Simulation summary

Formula	Space group	System	Theory	Result	observed
β-MoGe2	I4/mmm	-	HSE12	lowest optical-branch frequency at the BZ center (negative for an imaginary mode) 191.3 cm^-1	-
C4SiGe5	Cm	-	r²SCAN	lowest optical-branch frequency at the BZ center (negative for an imaginary mode) 106.0 cm^-1	-
IrMo2Si3	P4/mmm	(110)-plane biaxial strain: +3%	PET-OMat-S (machine-learned potential)	lowest optical-branch frequency at the BZ center (negative for an imaginary mode) -40.77 cm^-1	-
Mo4W3Nb2	P-3m1	(0001)-plane biaxial strain: +1%	r²SCAN	lowest optical-branch frequency at the BZ center (negative for an imaginary mode) 119.2 cm^-1	-
WFr2OCl5	I4mm	(001)-plane biaxial strain: +2%	r²SCAN	lowest optical-branch frequency at the BZ center (negative for an imaginary mode) 22.03 cm^-1	-
MgCs2H4	I4/mmm	under uniaxial strain of -1.6% in the [100] direction	SevenNet-l3i5+D3(BJ) (machine-learned potential)	lowest optical-branch frequency at the BZ center (negative for an imaginary mode) -257.7 cm^-1	-
AlNi2Nb	P4/mmm	-	GGA-PBEsol	lowest optical-branch frequency at the BZ center (negative for an imaginary mode) 163.6 cm^-1; ab-plane electron-phonon resistivity at 300 K 9.952 micro-ohm cm; c-axis electron-phonon resistivity at 300 K 15.27 micro-ohm cm; electron-phonon coupling strength λ 0.346; electron MFP at 300 K 8.076 nm	AlNi2Nb (Fm-3m): electron–phonon coupling constant 0.52 (by McMillan's formula, McMillan formula)
Al3Rh2Nb	P4/mmm	-	GGA-PBEsol	lowest optical-branch frequency at the BZ center (negative for an imaginary mode) 115.3 cm^-1	-